First-principles data

At the GGA-PBE level, BP3N6 in P-1 shows a volume per atom of 10 Å³/atom. According to r2SCAN meta-GGA, RbLiCd3S4 in P3m1 has a volume per atom of 25 Å³/atom. At the r2SCAN+U level, MgMnO2 in C2/m shows a volume per atom of 10 Å³/atom. At the r2SCAN meta-GGA level, Cs3PaO4 in C2 shows a volume per atom of 24 Å³/atom. At the r2SCAN meta-GGA level, Li2BaSnSe4 in I-42m shows a volume per atom of 27 Å³/atom. According to r2SCAN+D4, Au(AsF6)F2 in P-1 has a volume per atom of 14 Å³/atom. At the HSE06 hybrid DFT level, lithium cesium sulfate (CsLiSO4) in F-43m shows a volume per atom of 17 Å³/atom. As measured, CsLiSO4 (Pnma) has a volume of 16.25 Å³/atom (diffraction). According to r2SCAN+rVV10, RbTiI3 in Pnma has a volume per atom of 38 Å³/atom. As measured, RbTiI3 (P63cm) has a volume of 38.58 Å³/atom (diffraction). At the r2SCAN meta-GGA level, Pb2LuOsO6 in P2_1/c shows a volume per atom of 14 Å³/atom. According to r2SCAN+rVV10, SrIrP in P-6m2 has a volume per atom of 21 Å³/atom. At the r2SCAN meta-GGA level, K4Au5Sn in C2/m (ISPIN = 1) shows a volume per atom of 29 Å³/atom. According to r2SCAN+rVV10, Mn2PN3 in P3_1 has a volume per atom of 11 Å³/atom. At the r2SCAN meta-GGA level, barium indium tantalate (Ba2InTaO6) in Fm-3m shows a volume per atom of 14 Å³/atom. According to r2SCAN meta-GGA, Sr2InTaO6 in C2 has a volume per atom of 14 Å³/atom. Experimentally, Sr2InTaO6 (C2/m) has a volume of 13.61 Å³/atom (diffraction). At the r2SCAN+rVV10 level, AgBr2 in P-3m1 shows a volume per atom of 26 Å³/atom. At the r2SCAN meta-GGA level, V2SbO6 in P4_2/mnm shows a volume per atom of 11 Å³/atom.